compound  symmetry  system  theory  remark  bulk modulus [GPa]  observed
Heusler Zn2AgAu  -  -  PBEsol  -  130  -
Sc3BPb  Pm-3m  -  PBEsol  -  85  -
Rb4AsF  R-3m  -  SevenNet-0 (machine-learned potential)  -  18  -
TaIr2WO8  Cmm2  -  PET-OMAD-S (machine-learned potential)  doubtful: it relaxed to a cell whose proportions differ from the given one's by over 8%  264  -
GdFeO3-type barium zirconium trisulfide  -  -  PBEsol  -  55  -
NiTiSi  F-43m  -  PBEsol  -  170  -
S  Cmmm  -  BLYP  -  68  S (orthorhombic, Fddd): bulk modulus = 7.7 GPa
IrPtCu  P3m1  -  PET-OMat-S (machine-learned potential)  -  233  -
NiRuSi2  P21  -  r²SCAN  -  230  -
SnS2  Fd-3m  -  PBEsol  -  41  SnS2 (P-3m1): bulk modulus = 27.9 GPa
Zn4SSe2Te  Aem2  -  PET-OMat-S (machine-learned potential)  -  54  -
AuCoSn2  Pmma  -  PET-OMat-S (machine-learned potential)  -  90  -
MgCd  P-6m2  on the lattice of CdZn  LDA  -  108  -
Al2Ga3InN6  Cm  -  PET-MAD-S 1.6 (machine-learned potential)  -  187  -
Ni3Mn3GeP2  P-6  -  SevenNet-l3i5 (machine-learned potential)  -  169  -
Ge3Hf3N8  Cc  -  SevenNet-0 (machine-learned potential)  -  113  -
ZnMg3O4  Cmmm  -  PBEsol  -  167  -
In2SbAlN4  I-4  -  SevenNet-l3i5 (machine-learned potential)  doubtful: the cell is unstable against strain in DFT  124  -
cubic Laves phase Pt2Na  -  -  PET-OMat-S (machine-learned potential)  -  120  -
niobium monophosphide (NbP)  I41md  -  LDA  -  211  bulk modulus = 207 GPa (synchrotron XRD in a diamond anvil cell)
NbTaP2  Imm2  -  PET-MAD-S 1.6 (machine-learned potential)  -  174  -
Bi6SrBa  P4/mmm  -  PBE  -  41  -
Ti3Mo3Al4  Amm2  -  PET-MAD-S 1.6 (machine-learned potential)  -  150  -
Ni2Co3Si10  C2/m  -  PET-OMat-S (machine-learned potential)  -  155  -